Calculated properties

monoclinic VHfO4 in No. 4 by MACE-MPA-0 (machine-learned potential) (remark: doubtful) → volume 11.5 Å³/atom
orthorhombic NiCoLi2O4 in No. 74 by PBE+U → volume 8.4 Å³/atom
MgCdGa4O8 in F-43m by SevenNet-0+D3(BJ) (machine-learned potential) → volume 11.2 Å³/atom
Ta3HfC2 in P63/mmc by MACE-MPA-0 (machine-learned potential) → volume 14.3 Å³/atom
CsCuBr3 in C2221, -1.5% biaxial strain in the (010) plane by PET-OMAD-S (machine-learned potential) → volume 28.7 Å³/atom; vs experiment: unstrained CsCuBr3 (C2221): volume 30.98 Å³/atom (diffraction)
orthorhombic RuVO4 in No. 65 by PBE → volume 10.2 Å³/atom
tetragonal GeSnSTe in No. 123 by PBE → volume 27.0 Å³/atom
ThCr2Si2-type SrPd2Sb2 in I4/mmm, -0.75% biaxial strain in the (001) plane by PET-MAD-S 1.6 (machine-learned potential) → volume 23.6 Å³/atom
orthorhombic Ge2SiC in No. 25, +1% uniaxial strain along [010] by PET-MAD-S 1.6 (machine-learned potential) (remark: doubtful: it relaxed to a cell whose proportions differ from the given one's by over 8%) → volume 16.0 Å³/atom
CuPt-ordered In2PAs by PBEsol → volume 26.6 Å³/atom
hexagonal Ru6La2SiGe3 in No. 187, -2.4% biaxial strain in the (0001) plane by PBE → volume 17.3 Å³/atom
tetragonal Sn3CuO4 in No. 99, +1% biaxial strain in the (001) plane by rev-vdW-DF2 → volume 16.9 Å³/atom
Al2SeS in R3m by PBE+D4 → volume 22.7 Å³/atom
GaInBN3 in P3m1 by PET-OMAD-S (machine-learned potential) → volume 10.8 Å³/atom
monoclinic SnZrGe3SiN8 in No. 6 by PET-OMat-S (machine-learned potential) → volume 13.7 Å³/atom
In6Te2Se3S in Cm, -3% biaxial strain in the (010) plane by PBE+D3(BJ) → volume 29.7 Å³/atom
HfMoN in I-4m2 by PET-OMAD-S (machine-learned potential) → volume 13.2 Å³/atom
hexagonal YAgO2 in No. 194, -0.5% biaxial strain in the (11-20) plane by PET-OMAD-S (machine-learned potential) → volume 16.0 Å³/atom
rhombohedral Mg in No. 166 by PBEsol → volume 22.5 Å³/atom; vs experiment: Mg (P63/mmc): volume 23.24 Å³/atom (diffraction)
cubic Si3NbSe8 in No. 221, at 4.5 GPa by PBEsol → volume 19.4 Å³/atom
orthorhombic Ni9PtFe2 in No. 65, +0.8% uniaxial strain along [100] by PET-OMat-S (machine-learned potential) → volume 11.4 Å³/atom
CaPbSn2O6 in Amm2 by PBE → volume 13.7 Å³/atom
orthorhombic NiCo4Si10 in No. 71, at 4 GPa by GFN1-xTB (tight binding) → volume 13.5 Å³/atom
orthorhombic Zr2BiLiSe6 in No. 25, at 1 GPa by LDA → volume 27.2 Å³/atom
hexagonal CdAg3 in No. 194 by PBEsol → volume 17.3 Å³/atom
Au2ZnSnSe4 in Aem2 by PBEsol → volume 25.6 Å³/atom
trigonal V4HfS5Se5 in No. 156, at 1 GPa by PBE+D3(BJ) → volume 18.1 Å³/atom
NiZn2MoO6 in R3 by PBE+U → volume 10.9 Å³/atom
monoclinic In6Se7 in No. 11 by r²SCAN → volume 26.4 Å³/atom; vs experiment: In6Se7 (P21): volume 25.55 Å³/atom (diffraction)
monoclinic VTa3O10 in No. 6, at 12 GPa by LDA → volume 11.7 Å³/atom
LiNbO3-type SnMnO3 by SevenNet-l3i5 (machine-learned potential) → volume 12.3 Å³/atom; vs experiment: SnMnO3 (R-3): volume 12.02 Å³/atom (diffraction)
BaFe2PBi in I4mm by MACE-MPA-0 (machine-learned potential) → volume 21.3 Å³/atom